Compound, Symmetry, Case, Functional, Computed band gap [eV], observed
Sb2SeTe2, C2/m, +0.5% equibiaxial strain in (001), HSE03, 0.22, "unstrained Sb2SeTe2 (alloy, R-3m): band gap = 0.24 eV (300 K, infrared transmission)"
CaO6SrTi2, Fm-3m, -, PBE, 1.90, -
Mo4S3Se5, P3m1, -, PBE+D3(BJ), 0.55, -
AgAl5AuCu3, Cm, -2% equibiaxial strain in (100), PBE, 0.00, -
ilmenite LN, -, -, PBEsol, 3.90, "LiNbO3 (R3c): optical gap = 3.8 eV (single crystal, onset of fundamental absorption, approximate)"
C2Cs2Pd, P-3m1, at 1 gigapascals, HSE06@PBE, 2.76, -
ZrTaN2, P-6m2, on the lattice of ZrMoN2, WC, 0.00, -
AsIr, P6_3/mmc, -, LDA, 0.00, -